burnt lime, [110]–[001] shear strain: +1.8%
functional: r2SCAN+D4
energy relative to the unstrained cell: 1.104 meV/atom
shear stress: 1.436 GPa

elemental manganese (space group No. 166)
functional: CHGNet 0.3.0 (machine-learned potential)
lowest optical phonon at the zone centre (negative if imaginary): 61.34 cm⁻¹

CaCoMnGe₂ (space group No. 119)
functional: DFT-PBEsol
bulk modulus: 100 GPa

wurtzite BeS (space group P63mc), -0.75% biaxial strain in the (11-20) plane
functional: DFT-PBEsol
remark: without LO-TO splitting
highest zone-center phonon frequency: 621 cm-1

Cs₂Rb₂Br₃I (space group No. 65)
functional: DFT-PBEsol
mean electron effective mass: 0.36 m_e

TlSe-type InGaTe₂, under 1 GPa
functional: DFT (LDA)
remark: doubtful
lowest optical phonon at the zone centre (negative if imaginary): -51.71 cm⁻¹

Ag8InSn3 (space group Imm2)
functional: DFT-r2SCAN
volume: 20 Å³/atom

Y₄Fe₄BC₃ (space group No. 107)
functional: PET-OMat-S (machine-learned potential)
transverse speed of sound in a polycrystal: 3.497 km/s
elastic Debye temperature: 463.7 K

In3YSb2Se6 (space group Cm)
functional: rMS-RPBEl
remark: doubtful
mean electron effective mass: 0.29 m_e

SrInN (space group No. 129)
functional: DFT-HSE06
density of states within about 0.2 eV of the Fermi level: 0.135 states/eV per atom
shear modulus (Hill average): 36.92 GPa
Young's modulus (Hill average): 92.84 GPa
elastic constant C11: 95.08 GPa
elastic constant C12: 44.37 GPa
elastic constant C13: 36.78 GPa

ZrNi4Cu (space group F-43m)
functional: DFT-PBEsol
lowest optical phonon at the zone centre (negative if imaginary): 116.8 cm⁻¹
electrons' mean free path at 300 K: 8.199 nm

Na₄CuI₅ (space group No. 71)
functional: DFT-r2SCAN
computed band gap: 2.1 eV

La₂Al₂Te (space group No. 166)
functional: DFT-PBEsol
remark: doubtful: the k-mesh, or the interpolation on it, may be too coarse
Drude plasma energy (mean over directions): 2.432 eV
Drude plasma energy (in the basal plane): 2.477 eV
Drude plasma energy (along c): 2.340 eV
resistivity times mean free path, ρλ (mean over directions): 34.07 10⁻¹⁶ Ω m²
resistivity times mean free path, ρλ (in the basal plane): 32.13 10⁻¹⁶ Ω m²
resistivity times mean free path, ρλ (along c): 38.76 10⁻¹⁶ Ω m²

Bi₂ScAlO₆ (space group No. 146)
functional: Hartree-Fock
remark: doubtful
bulk modulus: 102 GPa

h-boron nitride (space group No. 194), under uniaxial strain of +1.5% in the [11̄00] direction, other dimensions fixed
functional: r2SCAN+rVV10
remark: without LO-TO splitting
highest zone-center phonon frequency: 1339 cm-1
measured: unstrained BN (hexagonal, AA' stacking, P63/mmc): highest zone-centre phonon 1366 cm⁻¹ (Raman spectroscopy)

Ca₃CdO₄ (space group No. 65)
functional: MACE-MPA-0 (machine-learned potential)
volume: 14 Å³/atom